Compound, Symmetry, Case, Theory, Remark, Result, experiment
ordered Sc0.8Ga0.2N, R-3m, -, optB86b-vdW, -, CBM effective mass 0.32 m₀, -
HfCrSb2, P-3m1, -, DFT-PBE, not the ground state, density of electronic states g(E) within roughly 0.2 eV on either side of the Fermi level 0.626 states/eV per atom; mean Fermi velocity ⟨vF⟩ 3.460 10⁵ m/s; spin polarization near the Fermi level 27.19 %; maximum local spin moment 2.701 Bohr magnetons, -
Hf4CN2, Cmme, "biaxial ε∥ = -1.6%, (001) plane", DFT-PBEsol, -, maximum first-shell bond length around carbon 2.252 angstrom; strain component in the direction normal to (001) 1.312 %, -
Ni, Im-3m, -, DFT (LDA), -, volume 10.1 Å^3/atom, Ni (Fm-3m): volume = 10.94 Å³/atom (diffraction)
LaAlO3, I4/mcm, "ε_[001] = +1%, uniaxial", RPBE, -, calculated energy band gap 3.51 eV, unstrained LaAlO3 (amorphous): band gap = 5.6 eV
AgCuCl2, P3m1, external pressure of 6 GPa, GFN1-xTB (tight binding), -, wavenumber of the lowest-lying optical phonon at the Brillouin zone centre (negative if imaginary) 20.15 1/cm, -
ordered WS1.5Se0.5, Cm, "biaxial ε∥ = +2%, (100) plane", LDA (VWN), doubtful: it includes the strain energy of another functional's geometry, strain energy per atom 22.68 meV/atom, -
KDyS2, R-3m, -, DFT (LDA), -, total magnetic moment per atom 1.25 μB per atom, -
Al4Ga2PNAs4, C222, -, DFT (LDA), -, hole conductivity effective mass (directional harmonic mean) 0.179 m₀, -
Sr2HfMnO6, P4/mmm, at 10 GPa, DFT-PBEsol, not the ground state; doubtful, density of electronic states g(E) within roughly 0.2 eV on either side of the Fermi level 0.109 states/eV per atom; spin polarization near the Fermi level 98.68 %, -
GeS, Cmcm, -, rev-vdW-DF2, -, volume 20.2 Å^3/atom, GeS (Pnma): volume = 20.54 Å³/atom (diffraction)
CoAl3, P4/mmm, -, MEAM (force field), -, Hill-averaged shear modulus GH 49.74 GPa; VRH-averaged elastic modulus E 130.2 GPa; elastic stiffness constant C11 203.7 GPa; elastic stiffness constant C12 92.13 GPa; elastic stiffness constant C13 79.85 GPa; elastic stiffness constant C33 137.6 GPa, -
MnPtTe2, P-3m1, "+1.5% uniaxial strain along [11-20], other dimensions held", MACE-MPA-0 (machine-learned potential), -, strain energy per atom 1.122 meV/atom; uniaxial stress σ (positive in tension) 1.047 GPa, -
BaPTe3, P21/c, -, DFT-PBEsol, -, average first-shell bond length around the Te site 2.468 angstrom, -
Pt3PdGeSi3, Pm, on the lattice of Pt3NiGeSi3, optB88-vdW, -, density of electronic states g(E) within roughly 0.2 eV on either side of the Fermi level 0.251 states/eV per atom, -
NbZr2TiSi4, Pm, -, SevenNet-0 (machine-learned potential), -, formation enthalpy -0.83 eV/atom, -
In2GeSiO7, Cm, "ε_[100] = +1.5%, uniaxial", DFT-PBEsol, -, calculated energy band gap 2.40 eV, -
Mn5Fe5Si6, Amm2, -, DFT-PBE, -, total magnetic moment per atom 1.28 μB per atom, -
LiInBr2, P4/mmm, -, AM05, -, hole conductivity effective mass (directional harmonic mean) 0.764 m₀, -
AuCu, P-6m2, -, MS2, doubtful: it includes the strain energy of another functional's geometry, formation enthalpy 0.06 eV/atom, AuCu (P4/mmm): formation enthalpy = -18 kJ/mol
BAl5N5P, P3m1, -, PET-OMAD-S (machine-learned potential), -, formation enthalpy -1.26 eV/atom, -
In3Ga2AlP6, C2, -, r2SCAN+D3(BJ), -, CBM effective mass 0.15 m₀, -
ordered Sc0.6In0.4N, Immm, -, PET-OMat-S (machine-learned potential), -, Hill-averaged shear modulus GH 114.4 GPa; VRH-averaged elastic modulus E 282.9 GPa, -
MgLaYO4, I4mm, external pressure of 6 GPa, DFT (r2SCAN), -, CBM effective mass 0.53 m₀, -
SI2, P42/mnm, -, DFT (LDA), -, volume 32.4 Å^3/atom, -
Sr2WTeO8, I-4, -, DFT-PBE, -, CBM effective mass 1.00 m₀, -
KYF2I2, R3m, -, PBE+rVV10L, -, hole conductivity effective mass (directional harmonic mean) 0.757 m₀, -
ordered PtSi0.25Sn0.75, Pm, -, PET-MAD-S 1.6 (machine-learned potential), -, formation enthalpy -0.53 eV/atom, -
Ag2ClBr, Imma, +3.6% biaxial strain in the (001) plane, DFT-PBE, -, strain energy per atom 6.140 meV/atom; mean biaxial stress (tension positive) 1.271 GPa, -
InGaAlN3, Cc, "biaxial ε∥ = +1.2%, (100) plane", DFT-PBEsol, -, volume 12.4 Å^3/atom, -
KLaSn2O6, P4/mmm, +1% uniaxial strain along [001], DFT-PBEsol, -, strain energy per atom 1.023 meV/atom; uniaxial stress σ (positive in tension) 2.438 GPa, -
fluorite-type MgF2, -, "ε_[110] = -1%, uniaxial", DFT-PBE, -, D_calc 3.344 g cm⁻³; mean NN distance 2.144 angstrom; minimum first-shell distance around F 2.144 angstrom; maximum first-shell bond length around fluorine 2.171 angstrom; mean lateral strain ε_lat 0.465 %, unstrained MgF2 (P42/mnm): density = 3.18 g/cm³ (Irtran-1)